DFT results

fluorite-type NiSi2, -0.75% biaxial strain in the (001) plane
functional: r2SCAN
V/N: 13.0 Å3/atom
lab value: unstrained NiSi2 (Fm-3m): volume 13.17 Å³/atom (diffraction)

AlB2-type VB2
functional: TM
V/N: 7.7 Å3/atom
lab value: volume 7.82 Å³/atom (diffraction)

Cd4HgS4Te (Cm), +1.6% biaxial strain in the (001) plane
functional: PBEsol
V/N: 26.8 Å3/atom

Li2CdSiS2Se2 (Cc), +0.75% biaxial strain in the (001) plane
functional: PBEsol
V/N: 22.0 Å3/atom

NO2 (P-1), at 6 GPa
functional: rVV10
V/N: 10.4 Å3/atom
lab value: NO2 (P21/c) at ambient pressure: volume 13.54 Å³/atom (228 K, diffraction)

C18H12N2O2 (C2), at 2 GPa
functional: PET-OMat-S+D3(BJ) (machine-learned potential)
V/N: 8.8 Å3/atom

Pb2SrCaS4 (P2/m)
functional: PBEsol
V/N: 25.3 Å3/atom

weberite-type Ag2Te2O7, -0.75% biaxial strain in the (001) plane
functional: MACE-MPA-0 (machine-learned potential)
V/N: 13.4 Å3/atom

Ca4Sn2S3O5 (Pm), +1% biaxial strain in the (001) plane
functional: PET-OMat-S+D3(BJ) (machine-learned potential)
V/N: 17.6 Å3/atom

CS2 (P4_2/mnm), at 2 GPa
functional: HSE06+D3
V/N: 23.4 Å3/atom

HgN2 (C2/m), at 0.5 GPa
functional: PET-OMAD-S+D3(BJ) (machine-learned potential)
remark: doubtful: it relaxed to a cell whose proportions differ from the given one's by over 8%
V/N: 18.4 Å3/atom

BaCaAsBr (R-3m)
functional: r2SCAN
V/N: 35.0 Å3/atom

Sc2AuIn (P4/mmm)
functional: HSE06
V/N: 21.1 Å3/atom

CsTiSe2 (C2/c), -2% biaxial strain in the (100) plane
functional: r2SCAN
V/N: 35.2 Å3/atom

Ti2VS4Te2 (P3m1)
functional: rev-vdW-DF2
V/N: 21.3 Å3/atom

Ce2CN2O2 (P-3m1)
functional: r2SCAN
V/N: 16.0 Å3/atom

Bi5As4Te (Immm), at 3 GPa
functional: PBEsol
V/N: 26.4 Å3/atom

KRbU2O6 (Fm-3m)
functional: r2SCAN
V/N: 16.1 Å3/atom

GaAl3N4 (C2/m)
functional: PBEsol
V/N: 8.6 Å3/atom

Sr4ZnCdGe4O2S12 (P-4)
functional: HSE12s
V/N: 23.7 Å3/atom

MoCr4Zn (F-43m)
functional: r2SCAN
V/N: 12.6 Å3/atom

In5AsAlP7 (R3m), -1% biaxial strain in the (0001) plane
functional: r2SCAN
V/N: 24.1 Å3/atom

Co5Pd4Ni (P3m1), +2% uniaxial strain along [1-100]
functional: EAM (force field)
V/N: 12.9 Å3/atom

Li2SiWO6 (R3)
functional: r2SCAN
V/N: 9.7 Å3/atom